At the GGA-PBE level, HfO₆SnSr₂ (Fm-3m, no. 225) (remark: doubtful: it includes the strain energy of another functional's geometry) shows a formation energy per atom of -2.74 eV atom⁻¹.
Experiment gives O2Ti (anatase, I41/amd) at ambient pressure a static permittivity of 30. At the GGA-PBE level, anatase (O₂Ti) (at p = 4.5 GPa) shows a static dielectric constant of 51.1.
Experiment gives unstrained MgO (cubic, Fm-3m) a static permittivity of 9.65 (298 K). At the GGA-PBEsol level, MgO (Fm-3m) (+2.4% biaxial strain in the (001) plane) shows a static dielectric constant of 11.8.
According to GGA-PBE, AlGaN₂ (P4/mmm, no. 123) (-2% [001] uniaxial strain) has an E(ε) − E(0) of 3.256 meV per atom and a uniaxial stress (tension positive) of -5.655 GPa.
According to GGA-PBE, Al₃Cu₂Pt (P4/mmm, no. 123) has a mean atomic volume of 14.0 Å3/atom.
At the EAM (force field) level, CuW (R-3m, no. 166) ((0001)-plane biaxial strain: -2.25%) shows an E(ε) − E(0) of 16.20 meV per atom and a mean biaxial stress (tension positive) of -7.890 GPa.
Experimentally, Cr (Fm-3m) has a volume of 12.46 Å³/atom (diffraction). According to GGA-PBEsol, Cr (Fm-3m) has a mean atomic volume of 11.4 Å3/atom.
According to GGA-PBE, thortveitite-type Ge₂In₂O₇ (C2/m, no. 12) (at p = 6 GPa) has a longest center-to-vertex distance in the Ge coordination polyhedron of 1.778 Å and a ΔV/V of -4.270 %.
According to PET-OMat-S (machine-learned potential), NbTa (R-3m, no. 166) (remark: without LO-TO splitting) has a highest phonon wavenumber at q = 0 (without LO–TO splitting) of 198 1/cm.
At the r²SCAN level, O₈TaV₂W (Cmm2, no. 35) (remark: not the ground state) shows a D(E) averaged from about 0.4 eV below to about 0.4 eV above EF of 0.257 states/eV per atom, a DOS spin polarization near EF of 86.26 % and a largest local spin magnetic moment μ_spin of 1.698 Bohr magnetons.
According to GGA-PBEsol, As₄CsFe₄Rb (C2/m, no. 12) (ferromagnetic) has a formation energy per atom of -0.31 eV atom⁻¹.
At the LDA level, AlTi (P-6m2, no. 187) shows a mean atomic volume of 15.7 Å3/atom.
According to GGA-PBE, BaO₆SrTi₂ (Fm-3m, no. 225) has a formation energy per atom of -3.08 eV atom⁻¹.
At the MACE-MPA-0 (machine-learned potential) level, AuCuSn2 (P-6m2) (remark: without LO-TO splitting) shows a highest phonon wavenumber at q = 0 (without LO–TO splitting) of 203 1/cm.
According to GGA-PBE, Al₂AsP (P3m1, no. 156) (+3.6% shear deformation between [1-100] and [0001]) has a hole effective mass (harmonic mean over directions) of 0.334 mₑ.
According to r²SCAN, MnFe2CoNi8 (P4mm) has a D(E) averaged from about 0.4 eV below to about 0.4 eV above EF of 0.589 states/eV per atom, a DOS spin polarization near EF of -49.65 % and a largest local spin magnetic moment μ_spin of 3.655 Bohr magnetons.
According to SCAN, PdSe (P6₃mc, no. 186) (remark: doubtful: it includes the strain energy of another functional's geometry) has a formation energy per atom of -0.11 eV atom⁻¹.
According to GGA-PBE, Pd2GeSi (Pmc21) (+3.6% shear strain between [001] and [100]) has a D(E) averaged from about 0.2 eV below to about 0.2 eV above EF of 0.285 states/eV per atom.
Measurements on Si (Fd-3m) find a volume of 20.02 Å³/atom (298 K, diffraction). At the SevenNet-0 (machine-learned potential) level, hexagonal diamond Si (P6₃/mmc, no. 194) shows a mean atomic volume of 20.5 Å3/atom.
According to GGA-PBEsol, IrNi₃Si₄ (Pm, no. 6) has a formation energy per atom of -0.63 eV atom⁻¹.
At the GGA-PBEsol level, AuCu₃Sn₄ (Pmma, no. 51) ((001)-plane biaxial strain: +2%) shows a mean atomic volume of 19.9 Å3/atom.
According to GGA-PBEsol, Ti2SiGeO8 (Immm) (+1.5% biaxial strain in the (001) plane, other dimensions held) has an effective mass of electrons of 0.61 mₑ.
According to GGA-PBEsol, wurtzite GeSi (P6₃mc, no. 186) has a polycrystalline shear modulus in the Voigt-Reuss-Hill approximation of 56.08 GPa, a Young's modulus E in the Hill approximation of 137.0 GPa, a relative energy vs. the Pmma polymorph of 20.80 meV per atom, a Poisson's ratio (Hill) of 0.221 and a Vickers hardness predicted by an empirical model of 8.468 GPa.
According to GGA-PBE, Co₃CrGa₂V₂ (Pn-3m, no. 224) has a magnetic moment of 0.13 Bohr magnetons per atom.